Calculations on orthorhombic PbZnAsSb [I2₁2₁2₁] with PBEsol yield a mean atomic volume of 29.3 Å^3/atom.

Calculations on Hg(Al) in cubic Al₂Mo₃C [P4₁32] (substitution level 1/8) with PET-MAD-S 1.6 (machine-learned potential) yield an energy of substitution of 1.33 eV.

With EV93, we obtain for the (100) surface of Sc2In3GaN6 [C2/m] (9.6 Å film) a calculated band gap of 0.00 eV.

Calculations on the (010) surface of Ta2VO6 [C2/m] (7.4 Å film) with r2SCAN+rVV10 yield a highest spin magnetic moment among all atomic sites of 2.337 Bohr magnetons.

Calculations on As substituting for P in NaAg2PS4 [I-42m] (1 in 4) with r2SCAN yield a unit-cell edge length a of 6.156 Å, a cell length c of 9.591 Å, a mean distance between the dopant and its 4 nearest neighbours of 2.184 Å and a relative change in mean atomic volume of 1.187 %.

Calculations on the orthorhombic Al₃Ga₂As₃Sb₂ (100) surface [Imm2] (t_film = 8.3 Å) with r2SCAN yield a specific surface energy of 0.68 J/m^2.

With HSE06, we obtain for the tetragonal Ga₄Co₃Mn (110) surface [P4/mmm] (t_film = 7.9 Å) (remark: doubtful: it includes the strain energy of another functional's geometry) a specific surface energy of 0.93 J/m^2.

Calculations on a thin (100)-oriented layer of SnNi₂LaP (approximately 11 Å thick, indexed in the ordered unit cell, with Y on the outermost La sites) with PBEsol yield an average DOS within approximately ±0.2 eV of the Fermi level of 0.704 states/eV per atom.

Calculations on rhombohedral Al₄InAsSb₄ [R3m] with PBEsol yield a formation energy from the elements of -0.13 eV atom⁻¹.

With rev-vdW-DF2, we obtain for the orthorhombic Ag₂CaGeS₄ (100) surface [I222] (t_film = 6.8 Å) an electron affinity of 4.62 eV.

Calculations on Au(Cu) (site 2 of 3) in orthorhombic Cu₇Ag [Fmmm] (substitution level 1/28) with PBEsol yield an energy of substitution of -0.16 eV.

Calculations on the tetragonal Mo₂VB₂ (101) surface [P4/mbm] (t_film = 5.5 Å) with r2SCAN yield an average nearest-neighbour interatomic distance of 2.074 Å, a slab thickness between the outermost nuclei of 4.697 Å and a shortest interatomic distance d_min of 1.762 Å.

Calculations on a two-dimensional (2D) nanosheet of trigonal Al₂Mg₂Se₅ [P3̄m1] (layer count 1) with HSE06+D3 yield a calculated E_g^dir of 2.334 eV.

Calculations on the hexagonal AlBa₃N₃ (0001) surface [P6₃/m] (t_film = 11.1 Å) with PBEsol+D3(BJ) yield a valence band maximum below the vacuum level of 2.33 eV.

Calculations on tetragonal Ba₂LiNaH₆ [P4/mmm] with DD-RSH-CAM yield a calculated width of the largest electronic gap close to E_F of 3.867 eV and a calculated gap between the highest occupied and lowest unoccupied levels of 3.867 eV.

Calculations on a neutral P vacancy (8-fold site) in Rb3KCu2P2 [Pm] (32-atom cell, from the pure elements) with r2SCAN+rVV10 (remark: doubtful: it includes the strain energy of another functional's geometry) yield a defect formation energy of 3.94 eV.

Calculations on the orthorhombic Ba₂CdAsBi (110) surface [Cmc2₁] (t_film = 4.6 Å) with PBEsol yield a valence band maximum below the vacuum level of 2.91 eV.

With PBEsol+U, we obtain for S(Cl) (site 3 of 3) in a sheet of VNICl₃ (dopant: S, 16.7%) (remark: doubtful) a vacuum work function of 6.52 eV.

Calculations on the tetragonal CuPd₂ (110) surface [I4/mmm] (t_film = 9.6 Å) with HISS yield an average DOS within approximately ±0.2 eV of the Fermi level of 0.409 states/eV per atom.

With HSEsol, we obtain for the tetragonal AuCs₂H₅ (100) surface [I4mm] (t_film = 9.3 Å) an electron affinity of 1.23 eV.

Calculations on Cd(Ga) in trigonal Ga₂Zn₂CaBa [P3̄m1] (substitution level 1/8) with BEEF-vdW (remark: doubtful: it includes the strain energy of another functional's geometry) yield an energy of substitution of 0.42 eV.

Calculations on neutral In(Cu) (site 2 of 4) in triclinic In₃Cu₈Hf [P1] (36-atom supercell) with HSE06 yield an average DOS within approximately ±0.4 eV of the Fermi level of 0.257 states/eV per atom.

With PBEsol+DMFT, we obtain for tetragonal MnSc₂Mg [P4/mmm] a maximum long-time d-shell magnetic moment in the paramagnetic phase of 1.164 Bohr magnetons, a max. d-shell μ_inst of 2.208 Bohr magnetons and a quasiparticle mass enhancement of 1.773.

With r2SCAN+D3(BJ), we obtain for Cd(Pt) in 1T-platinum diselenide (substitution level 1/9) an average DOS within approximately ±0.4 eV of the Fermi level of 0.246 states/eV per atom.

With HSE06, we obtain for Ag substituting for Ir (site 1 of 3) in Ir5Al [Cmmm] (1 in 30) an average DOS within approximately ±0.4 eV of the Fermi level of 0.611 states/eV per atom.

With TPSSh, we obtain for stannite Cu2HgSiTe4 [I-42m] a calculated width of the largest electronic gap close to E_F of 0.650 eV and a calculated gap between the highest occupied and lowest unoccupied levels of 0.650 eV.

Calculations on a two-dimensional (2D) nanosheet of monoclinic SnZr₄Se₁₀ [C2/m] (layer count 1) with BEEF-vdW yield a valence band maximum below the vacuum level of 6.00 eV.

With optB88-vdW, we obtain for the (100) surface of Ti2VO6 [Pnnm] (9.3 Å film) an average DOS within approximately ±0.2 eV of the Fermi level of 0.259 states/eV per atom, a spin polarization around the Fermi energy of 99.39 % and a highest spin magnetic moment among all atomic sites of 1.482 Bohr magnetons.

With PBEsol, we obtain for Ge(Ga) (next to 6 Ga, 3 Nb and 3 V) in trigonal Ga₂VNb₃C₂ [P3m1] (substitution level 1/8) an energy of substitution of -0.07 eV.

With PET-MAD-S 1.6 (machine-learned potential), we obtain for Sc8AsPBi6 [Immm] a G_H of 36.74 GPa, a Hill-averaged Young's modulus of 92.22 GPa, a maximum phonon frequency at Γ (simulation cell) of 264.9 cm⁻¹, a ΔE_mix vs. Cmmm Sc₄AsBi₃ and Cmmm Sc₄PBi₃ of 0.444 meV atom⁻¹, a Poisson's ratio (Hill) of 0.255 and an isotropic aggregate V_P of 3.972 km/s.

Calculations on orthorhombic In₂BiAg₂Au₃ [Fmmm] with HSE06 (remark: doubtful: the cell and its end members may not have kept one structure) yield a ΔE_mix vs. Pmmm Au₃Ag₃In₂ and Pmmm Au₃Bi₃In₂ of 28.75 meV atom⁻¹.

With v2-sregTM, we obtain for L12 CrPt3 [Pm-3m] an average DOS within approximately ±0.4 eV of the Fermi level of 1.042 states/eV per atom, a spin polarization around the Fermi energy of 56.18 % and a highest spin magnetic moment among all atomic sites of 2.785 Bohr magnetons. Experiment gives it an ordered moment of 2.88 μB (for Cr, polarized neutron diffraction).